- IrCu4Ag (P3m1), +3% uniaxial strain along [11-20], other dimensions held: HSE06 hybrid DFT calculated E_g 0.00 eV
- KTlZn2Bi2 (P-3m1): SevenNet-l3i5 (machine-learned potential) (remark: without LO-TO splitting) highest optical phonon frequency at Γ 132 1/cm
- RhSi2 (Fm-3m), in the RhGe2 lattice: DFT (PBEsol) bulk modulus K 94 GPa
- orthorhombic ZrCaO3 (Pnma): r2SCAN meta-GGA median photon energy of the optical transitions 8.755 eV
- AgMgP (P4/nmm): DFT (PBEsol) volume 17.3 Å³/atom
- GaNiAuTi (F-43m), in the TiPdNiGa lattice: HSE06 hybrid DFT calculated E_g 0.00 eV
- Sc2KRbSb2O (I4mm): BEEF-vdW mean density of states in a window of roughly ±0.2 eV centred on E_F 0.059 states/eV per atom
- FeCoSn (P3m1): DFT (PBEsol) calculated E_g 0.00 eV
- C6H8N2O2Se (P2_1/c), in the C6H8N2O2S lattice: r2SCAN+D3(BJ) effective mass of electrons 1.49 m0
- Al2Mo5C2N (R-3m), at p = 15 GPa: r2SCAN meta-GGA dilatation ΔV/V -6.390 %
- TlKCl4 (I4_1/a), biaxial ε_∥ = +1.5%, (100) plane: HSE06 hybrid DFT c lattice constant 15.94 Å, density 3.252 g/cm³, mean NN distance 2.582 Å, distance from chlorine to the closest atom in its first coordination shell 2.446 Å, maximum first-shell bond length around chlorine 2.447 Å, ε_⊥ (normal to the (100) plane) -1.351 %; vs lab value: unstrained TlKCl4 (I41/a): a = 6.892, c = 15.327 Å (diffraction)
- PbGa3Co4 (P4/mmm): OFR2 total magnetic moment per atom 0.09 μB/atom